Computed values

crystal	space group	case	method	result	experiment
orthorhombic SiP2	Pbam, #55	-	r²SCAN+rVV10	volume 20.6 Å³/atom	SiP2 (Pa-3): volume = 15.28 Å³/atom (diffraction)
ThTe2	P-3m1, #164	compare: structure	PBEsol	volume in PBEsol 38.72 Å³ per atom; formation energy in PBEsol -1.059 eV per atom	-
Ba2Si	Pnma, #62	-	r2SCAN	density 4.34 g/cm³; energy above competing phases -41 meV/atom; cohesive energy 3.36 eV/atom	-
VRh	Cmmm, #65	-	r2SCAN	computed band gap 0.00 eV	-
BaFeCu2As2	Cmcm, #63	transition: Néel	PBE force theorem, mean field	mean-field Néel temperature by the force theorem 541 K	-
Al2Si3O8F2	P1, #1	-	r2SCAN	formation energy -3.23 eV/atom	-
KIr4As3	P4/mmm, #123	-	r2SCAN	net magnetic moment 0.00 μB/atom	-
Mg7Bi5	R-3m, #166	-	r²SCAN+rVV10	computed band gap 0.00 eV	-
RbNi4O8	C2/m, #12	-	r²SCAN+rVV10	formation energy -1.15 eV/atom	-
K4TlI5	I4/m	-	r²SCAN+rVV10	volume 42.8 Å³/atom	-
SrRh3Cd2	P6/mmm, #191	-	r2SCAN	formation energy -0.17 eV/atom	-
MoPt2Si3	Pmc21, #26	-	PBE	bulk modulus 193 GPa	-
Y3Pd2Si	Pnma, #62	-	r2SCAN	net magnetic moment 0.00 μB/atom	-
Y3Tl	Pm-3m, #221	-	r2SCAN	volume 28.9 Å³/atom	-
Y2NiSn6	Cmmm	-	r2SCAN	formation energy -0.49 eV/atom	-
Ba2ScVO6	Fm-3m	-	r2SCAN	computed band gap 1.67 eV	-
ZnBeSe2	I-42d, #122	-	HSEsol	net magnetic moment 0.00 μB/atom	-
TlFeF4	C2/c, #15	-	r²SCAN+U	largest atomic moment 4.03 μB; magnetisation 0.00 T; lead of parallel spins over the best other order -75 meV per magnetic atom	-
Cs2TeO3	P31m	-	r²SCANh	volume 24.6 Å³/atom	-
Cs2CoF5	I4mm, #107	-	r2SCAN	net magnetic moment 0.00 μB/atom	-
YbAgAs	P-62m, #189	-	r2SCAN	density 9.44 g/cm³; energy above competing phases 30 meV/atom; cohesive energy 3.50 eV/atom; states at Fermi level 0.05 per eV per atom	-
rock-salt TlBr	Fm-3m	-	r2SCAN	formation energy -0.97 eV/atom	TlBr (Pm-3m): formation enthalpy = -41.2 kcal/mol (298 K)
AgO	I41/a, #88	-	PBE	density 7.27 g/cm³; energy above competing phases 36 meV/atom; cohesive energy 2.89 eV/atom	AgO (P21/c): density = 7.483 g/cm³ (298 K)
MnPb8O	P3m1, #156	-	r2SCAN	net magnetic moment 0.00 μB/atom	-
LaOSe	P21/c, #14	-	r²SCAN+rVV10	formation energy -2.81 eV/atom	-
Mg2In3	P4/m, #83	-	r2SCAN	net magnetic moment 0.00 μB/atom	-
CuSi2N3	Cmc21, #36	-	HSE06	computed least direct gap 3.76 eV	-
PbAu2O4	I41/a, #88	-	r²SCAN+rVV10	net magnetic moment 0.00 μB/atom	-
spinel ZnGa2O4	-	-	DD-r²SCANH with spin-orbit coupling	computed band gap 5.64 eV	-
HfWI7	Cm, #8	-	r²SCAN+rVV10	net magnetic moment 0.00 μB/atom	-
Co3CrO4(OH)4	P-1, #2	-	r²SCAN+rVV10	computed band gap 1.15 eV	-
NaLiSb2O6	C2/m, #12	-	HSE06	net magnetic moment 0.00 μB/atom	-